orthorhombic Rb₂PO₃F (rubidium monofluorophosphate) in Pnma was studied in r2SCAN, where its atomic volume equals 18.1 Å³ per atom. In the lab, Rb2PO3F (Pnma) shows a volume of 18.15 Å³/atom (290 K, diffraction).
B1 sodium fluoride was studied in the RPA on formation and cohesion (on r²SCAN's orbitals), where its cohesive energy E_coh from ACFDT-RPA equals 3.83 eV/atom and its RPA formation energy equals -2.96 eV/atom. Experimentally, it has a cohesive energy of 182 kcal/mol (six-coordinate structure) and a formation enthalpy of -576.6 kJ/mol (villiaumite).
Within the RPA on formation and cohesion (on r²SCAN's orbitals), monoclinic LiBH₃ in C2/m is found to have a cohesive energy E_coh from ACFDT-RPA of 3.15 eV/atom and a RPA formation energy of -0.353 eV/atom.
Within r²SCAN+rVV10, the (116) surface of MnSn4 in I4/mmm is found to have a work function of 4.24 eV.
Y3Si in Pnma was studied in r2SCAN, where its shear modulus μ equals 37 GPa and its Young's modulus E equals 91 GPa.
Within r²SCAN+rVV10, K2S2 in P-62m is found to have a magnetic moment per atom of 0.00 μ_B/atom.
Within r2SCAN, the (0 0 1) surface of tetragonal Mo₃Si₄ in I4/mmm is found to have a surface energy γ of 1.54 J/m^2.
orthorhombic AuAl in Pnma was studied in r2SCAN, where its shear modulus μ equals 28 GPa and its Young's modulus E equals 78 GPa.
cubic Ho₃ScO₆ in Ia3̄ was studied in HSE06 (remark: 4f levels left out), where its calculated band-gap energy equals 5.39 eV.
cubic Sr₆P₃N in Ia3̄ was studied in r2SCAN, where its crystallographic density Dx equals 3.24 g/cm3, its energy relative to competing phases equals 103 meV per atom and its cohesive energy (E_coh) equals 3.62 eV/atom.
monoclinic CaMg₃Si₄O₁₂ in C2 was studied in diffusion Monte Carlo on cohesion (with LDA's fixed nodes, against r²SCAN), where its DMC correction to the cohesive energy equals 0.02 eV/atom.
Within r²SCANh, orthorhombic Rb₂LiVS₄ in Fddd is found to have a magnetic moment per atom of 0.00 μ_B/atom.